Computed values

compound & space group & case & method & remark & ionization potential [eV] & expt. \\
\hline
GeSb$_2$SeTe$_3$ & #160 & 2D sheet, 1 layer & r²SCAN+rVV10 & doubtful & 4.7 & - \\
GeTe & - & (11$\bar{2}$0)-oriented film, about 8 Å thick, with Cd for the outermost Ge & r²SCAN+rVV10 & - & 5.0 & - \\
beta-GaSe & #194 & 2D sheet, 1 layer & PBEsol+D3(BJ) & - & 5.9 & GaSe (phase not stated): ionisation energy 5.4 eV \\
AgNO$_2$ & #44 & 2D sheet, 1 layer & r²SCAN+D3(BJ) & - & 6.5 & - \\
(110) vacancy-ordered double perovskite Cs$_2$SnCl$_6$ surface & - & 11.0 Å film & HSE06@PBE & - & 8.2 & - \\
Ga$_2$AlP$_2$Sb & - & (11$\bar{2}$0)-oriented film, about 8 Å thick (on the ordered crystal's own axes) & RPBE & - & 5.0 & - \\
CdCl$_2$ & - & 2D sheet & LDA & - & 8.1 & - \\
(11$\bar{2}$0) ordered Mg$_{0.8}$Cd$_{0.2}$S surface & #160 & 8.1 Å film & revTPSS & - & 6.3 & - \\
AlN & - & 2D sheet & MS2 & - & 5.4 & - \\
SiGe & C2/c & (110) surface, 9.9 Å film, hydrogen-capped & HSE06@PBE & - & 5.1 & - \\
BiSb$_5$Te$_9$ & #8 & 2D sheet, 2 layers & HSEsol & - & 5.1 & - \\
(001) diamond cubic Si surface & #227 & 6.8 Å film, hydrogen-capped & PBE & - & 5.3 & - \\
(100) SrCa$_2$F$_6$ surface & #139 & 3.9 Å film & PBEsol & - & 7.2 & - \\
SiS$_2$ & - & (110)-oriented film, about 14 Å thick, with Te for the outermost S & HSE06 & - & 6.4 & - \\
(10$\bar{1}$0) AgCl surface & #186 & 14.6 Å film & rSCAN & - & 6.7 & AgCl (Fm-3m): ionisation energy 7.55 eV (UPS) \\
(010) GaAl$_2$P$_2$As surface & #44 & 5.9 Å film & LDA & - & 5.6 & - \\
MoSeTe & #8 & 2D sheet, 2 layers & LDA & doubtful & 5.1 & - \\
tungstenite (WS$_2$) & #194 & 2D sheet, 2 layers & LDA & - & 5.5 & WS2 (R3m): ionisation energy 5.74 eV (film, 1 layer) \\
Al$_3$In$_2$GaSe$_6$ & - & 2D sheet & MS2 & doubtful & 6.0 & - \\
(110) tetragonal GeS$_2$ surface & #122 & 13.8 Å film & PBEsol+D3(BJ) & - & 6.6 & - \\
Sr2HfTiO6 & I4/m & (100) surface, 5.6 Å film & PBEsol & - & 5.4 & - \\
ordered In$_{0.5}$Ga$_{0.5}$Se & - & 2D sheet & PBE+D3(BJ) & - & 5.9 & - \\
CdGeI4 & Pm & sheet, 2 layers & PBE+D3(BJ) & - & 5.8 & - \\
Sc2O3 & C2/m & (100) surface, 22.6 Å film & PBE & - & 6.3 & - \\